DFT results

- V9Ir3Si4 in P-4m2: r²SCAN E_f -0.61 eV atom⁻¹
- orthorhombic Tl2BiF5 in No. 63: r²SCAN E_f -2.23 eV atom⁻¹
- monoclinic Cs3Cu8Se6 in No. 12: r²SCAN E_f -0.56 eV atom⁻¹
- hexagonal LaGa2 in No. 191: r²SCAN E_f -0.82 eV atom⁻¹; vs expt.: formation enthalpy = -207.6 kJ/mol (298 K, direct synthesis calorimetry)
- cubic LaPd6Bi in No. 225: r²SCAN E_f -0.51 eV atom⁻¹
- CsC2N3 in C2: r2SCAN+rVV10 E_f -0.26 eV atom⁻¹
- Cu2HgSnTe4 in I-42m: r2SCAN+rVV10 E_f -0.16 eV atom⁻¹
- orthorhombic BaAg2Te2 in No. 62: r2SCAN+rVV10 E_f -0.92 eV atom⁻¹
- tetragonal LaMnCoSi2 in No. 119: r²SCAN E_f -0.61 eV atom⁻¹
- Ba2SiS4 in P21/m: GGA-PBE E_f -1.66 eV atom⁻¹
- triclinic Y6RuI10 in No. 2: r2SCAN+rVV10 E_f -1.40 eV atom⁻¹
- BiNiO3 in P21/c: r2SCAN+rVV10 E_f -1.22 eV atom⁻¹
- trigonal Rb2Pt6Hg in No. 164: r²SCAN E_f 0.15 eV atom⁻¹
- 4H-ZnS in P63mc: r2SCANh E_f -1.03 eV atom⁻¹; vs expt.: ZnS (sphalerite, F-43m): formation enthalpy = -202.9 kJ/mol, or -1.051 eV/atom (298 K)
- Ac3HfAs5 in P-62m: r²SCAN E_f -1.44 eV atom⁻¹
- orthorhombic MnVO3 in No. 63: r²SCAN E_f -2.30 eV atom⁻¹